First-principles data

AlCoGaPd (P4mm) | SevenNet-l3i5 (machine-learned potential) (remark: without LO-TO splitting) | ω_max(Γ): 304 1/cm
Sb2Se2Te (R3m), +1% biaxial strain in the (0001) plane | PBE+D3(BJ) | unit cell dimension a: 4.149 Å | length of lattice vector c: 28.28 Å | ρ_calc: 6.253 g/cc | mean nearest-neighbour (NN) spacing: 2.918 Å | distance from selenium to the closest atom in its first coordination shell: 2.834 Å | d_max from Se to its first coordination shell: 3.015 Å; vs measured: unstrained Sb2Se2Te (R3m): a = 4.112, c = 29.495 Å (diffraction)